Calculated properties

Sn3PtS8 [P-1]
functional: PBE+D3(BJ)
calculated largest E_g near the Fermi energy: 0.948 eV
calculated energy gap between occupied and unoccupied states: 0.948 eV

PbSi2Ge3 [Imm2], (010) surface, 12.2 Å film
functional: DFT (PBEsol)
DOS within ~0.2 eV of E_F: 0.204 states/eV per atom

BiGaO3 [R3c], (11-20) surface, 8.3 Å film
functional: r²SCAN+rVV10
IP: 6.7 eV

(100) AuScGe surface [P4/nmm, tetragonal], film 9.5 angstroms in thickness
functional: DFT (PBE)
γ_surf: 0.7 J/m2

LaSH [P4/nmm, tetragonal]
functional: DFT (PBE)
remark: without LO-TO splitting
top zone-centre optical mode: 968 cm⁻¹

(11-20) Ge3SSeTe surface [P3m1, trigonal], film 4.0 angstroms in thickness
functional: r2SCAN meta-GGA
remark: doubtful: the cells may differ in a second way, such as a distortion that only some of them made, so their differences needn't come from the stated change
calculated E_g (direct): 1.274 eV

(11-20) ZnMgSe2 surface [P3m1, trigonal], film 4.1 angstroms in thickness
functional: HSE06@PBE
calculated E_g (direct): 3.865 eV

(0001) layered hexagonal aluminum nitride surface [P63/mmc, hexagonal], film 8.4 angstroms in thickness
functional: DFT-LDA
EA: 2.4 eV
measured: AlN (phase not stated): electron affinity = 1.9 eV (clean surface, approximate)

TiHfSi2O8 [I-4m2, tetragonal]
functional: DFT (PBE)
unit cell dimension a: 6.513 Å
c-axis length: 5.963 Å

Sn8PtPd [C222, orthorhombic]
functional: DFT (PBEsol)
V/N: 24 Å3/atom

NiPd2RuGe2 [P-4m2, tetragonal]
functional: DFT (PBEsol)
frequency of the lowest Γ-point optical mode (negative values denote imaginary frequencies): 81.77 cm⁻¹

Hg2K [Imma, orthorhombic], sodium replacing potassium (NaK), 1/8 substitution
functional: r2SCAN meta-GGA
substitution energy: 0.2 eV

2H-molybdenum ditelluride, isolated sheet, N = 2 layers
functional: DFT-LDA
EA: 4.1 eV
measured: MoTe2 (P63/mmc): electron affinity = 4.14 eV (film, 5.6 nm, UPS valence edge combined with the Tauc gap)

ZrHfYLi [P3m1, trigonal], neutral lithium self-interstitial (Li(i)), 36-atom supercell
functional: DFT (PBEsol)
remark: doubtful: the cells may differ in a second way, such as a distortion that only some of them made, so their differences needn't come from the stated change
DOS within ~0.4 eV of E_F: 1.046 states/eV per atom

Co2WHfSi2 [Pmc21, orthorhombic]
functional: AM05
DOS within ~0.4 eV of E_F: 0.529 states/eV per atom

Ga2SeS [P-6m2, hexagonal]
functional: PBE+D3(BJ)
G_Hill: 21.00 GPa
VRH-averaged elastic modulus E: 52.05 GPa
C11: 101.3 GPa
C12: 28.02 GPa
C13: 11.50 GPa
C33: 36.88 GPa